## CsB2F7 (space group C2)
HSE06 results
mean atomic volume: 19.8 Å³/atom

## Ag3BiI6 (space group C2/m)
r²SCAN+rVV10 results
mean atomic volume: 33.8 Å³/atom

## Rb4BiBr3 (space group P3121)
r²SCAN+rVV10 results
mean atomic volume: 36.6 Å³/atom

## Na6Ni3Sn7O20 (space group P-1)
r²SCANh results
mean atomic volume: 12.7 Å³/atom

## AgCoCrF6 (space group Pc)
r²SCAN+U results
mean atomic volume: 12.9 Å³/atom

## rhombohedral NaNbO3 (space group R3c)
HSE06 results
mean atomic volume: 11.9 Å³/atom
measured: volume 11.93 Å³/atom (84 K, diffraction)

## BaCrS2 (space group P4/nmm)
r2SCAN results
mean atomic volume: 24.4 Å³/atom

## CaSiB2O6 (space group P1)
HSE06 results
mean atomic volume: 10.0 Å³/atom

## Na2SnS3 (space group Cc)
r2SCAN results
mean atomic volume: 26.8 Å³/atom

## TlMnF3 (space group Pm-3m)
HSE06 results
mean atomic volume: 15.6 Å³/atom

## Ba2PbO (space group I4/mcm)
PBE results
mean atomic volume: 35.1 Å³/atom

## CuAuI4 (space group P2/c)
HSE06 results
mean atomic volume: 40.7 Å³/atom

## Li2CoFe3O6 (space group C2)
r²SCAN+U results
mean atomic volume: 9.4 Å³/atom

## EuIrSnGe (space group Cmc21)
r2SCAN results
mean atomic volume: 21.8 Å³/atom

## CsRhAuAs (space group P4/nmm)
PBE results
mean atomic volume: 27.3 Å³/atom

## Cs2PtXe2 (space group I-42d)
r²SCAN+rVV10 results
mean atomic volume: 55.3 Å³/atom

## Mn(NH3)O (space group P21/m)
r²SCAN+rVV10 results
mean atomic volume: 8.9 Å³/atom

## RbTlPbS2 (space group P21/m)
r²SCAN+rVV10 results
mean atomic volume: 30.7 Å³/atom

## Ba4MnO4N (space group P4/nmm)
r2SCAN results
mean atomic volume: 18.7 Å³/atom

## Hf2PtCu (space group Fm-3m)
r2SCAN results
mean atomic volume: 17.5 Å³/atom

## Zr4Sb2H (space group I4mm)
r2SCAN results
mean atomic volume: 19.6 Å³/atom

## Ba2BeF6 (space group I4/mmm)
r²SCAN0 results
mean atomic volume: 13.6 Å³/atom

## AgBiNi2O5 (space group Pmc21)
r2SCAN results
mean atomic volume: 12.0 Å³/atom

## MgZnO2 (space group I41/amd)
r2SCAN results
mean atomic volume: 9.5 Å³/atom